{"compound": "ordered InSb0.5P0.5", "space_group": "P-4m2", "method": "HSE06", "calculated direct band gap [eV]": 0.39}
{"compound": "Th3B2N3", "space_group": "Cmmm", "method": "r2SCAN", "cell volume per atom [Å^3/atom]": 14}
{"compound": "Mn3Ni9Ga3Al", "space_group": "P4/mmm", "method": "r2SCAN", "ρ [g/cm3]": 8.20, "E_hull (compound itself excluded from the hull) [meV atom⁻¹]": 16, "atomization energy per atom [eV per atom]": 4.36, "DOS(E_F) [per eV per atom]": 0.38}
{"compound": "Mg2Al2Po5", "space_group": "P-3m1", "method": "r2SCAN+rVV10", "heat of formation [eV per atom]": -0.5}
{"compound": "TiMoN2", "space_group": "P63/mmc", "method": "r2SCAN, harmonic", "minimum optical phonon frequency at q = 0 (r2SCAN, imaginary given as negative) [cm⁻¹]": 108, "highest zone-centre mode frequency from r²SCAN, neglecting LO–TO splitting [cm⁻¹]": 566, "minimum r2SCAN phonon frequency at cell-doubling zone-boundary points (negative if imaginary) [cm⁻¹]": 65, "max. imag. phonon freq. (r2SCAN, listed as negative, 0 if none) [cm⁻¹]": 0, "r²SCAN maximum phonon frequency ω_max [cm⁻¹]": 566, "r2SCAN phonon frequency averaged over all modes [cm⁻¹]": 320}
{"compound": "ScV3O9", "space_group": "C2/c", "method": "r2SCAN+rVV10", "net magnetic moment μ [Bohr magnetons per atom]": 0.0}
{"compound": "Na3GeTe3", "space_group": "C2/c", "method": "r2SCAN+rVV10", "heat of formation [eV per atom]": -0.8}
{"compound": "Hf2MoSi2", "space_group": "P4/mbm", "method": "r2SCAN", "K_0 [GPa]": 183}
{"compound": "Sr16Mn8O29", "space_group": "P1", "method": "r2SCAN+U", "heat of formation [eV per atom]": -2.8}
{"compound": "HfZr2O", "space_group": "Pnna", "method": "r2SCAN+rVV10", "Wulff shape elongation": 1.03, "Wulff shape flatness": 1.014, "relative area of the most exposed facet family in the Wulff construction [%]": 25, "Wulff-averaged surface energy [J/m^2]": 2.16, "formation energy at a particle size of 5 nm [eV per atom]": -1.221, "equilibrium morphology sphericity": 0.96}
{"compound": "Ba2ZnO3(10-1) surface", "space_group": "C2/c", "method": "the study of adsorption in HSE06+D4 (starting from r2SCAN's structures)", "F* adsorption energy ΔE_ads (hybrid DFT, HSE06+D4) [eV]": 0.338}
{"compound": "SmBiTe3", "space_group": "R3m", "method": "HSE06+D3", "heat of formation [eV per atom]": -0.9}
{"compound": "Ca3Zn2Ge3", "space_group": "Cmcm", "method": "r2SCAN", "cell volume per atom [Å^3/atom]": 21}
{"compound": "FeSi-type chromium monosilicide", "experiment": "density = 5.22 g/cm³ (B20)", "method": "r2SCANh", "ρ [g/cm3]": 5.33, "E_hull (compound itself excluded from the hull) [meV atom⁻¹]": 84}
{"compound": "CuGa3As2Te2", "space_group": "P-4m2", "system": "N interstitial defect (N_i)", "method": "a hydrogen-like model (on r2SCAN+rVV10's band mass)", "remark": "a hydrogen-like estimate", "acceptor level above the VBM [eV]": 0.04, "depth of the deepest CTL from the closest band edge [eV]": 0.04}
{"compound": "ZnBe3Se4", "space_group": "I-42m", "method": "r2SCAN", "K_0 [GPa]": 76}
{"compound": "SrInBi2(101) surface", "space_group": "P4/nmm", "method": "r2SCAN+rVV10", "surface energy σ [J/m^2]": 0.4}
{"compound": "PbSbO2Cl", "space_group": "Cmcm", "method": "r2SCAN+rVV10", "vertical energy gap from the conduction band edge to the next band up [eV]": 0.60, "closest approach in energy of the top valence band to the next lower band around the VBM [eV]": 1.13, "m_h* along the lightest direction [m_0]": 0.71, "hole effective mass in the heaviest direction [m_0]": 4.80, "abs(E_v↑ − E_v↓) [eV]": 0.00, "energy separation between the highest and second-highest valence bands at the VBM k-point [eV]": 1.49}
{"compound": "Pr3Ga5O12", "space_group": "Ia-3d", "method": "r2SCAN", "K_0 [GPa]": 168}
{"compound": "CeSn3", "space_group": "Pm-3m", "experiment": "band gap = 0 eV (a metal, no gap)", "method": "r2SCAN", "calculated band-gap energy [eV]": 0.0}
{"compound": "cubic scandium oxide", "space_group": "Ia-3", "experiment": "band gap = 5.7 eV", "method": "DD-RSH-CAM", "calculated band gap energy E_g from DD-RSH-CAM [eV]": 7.24}
{"compound": "Co3Ga2Ge2(011) surface", "space_group": "Immm", "method": "r2SCAN+rVV10", "surface energy σ [J/m^2]": 1.6}
{"compound": "Ta6S", "space_group": "C2/c", "method": "r2SCAN", "net magnetic moment μ [Bohr magnetons per atom]": 0.0}
{"compound": "mullite-type Bi2Al4O9", "system": "substitutional Sn impurity at the Bi site (Sn_Bi)", "method": "r2SCAN, against HSE06's band edges", "donor transition level below the conduction band minimum [eV]": 2.69, "acceptor level above the VBM [eV]": 2.18, "depth of the deepest CTL from the closest band edge [eV]": 1.91}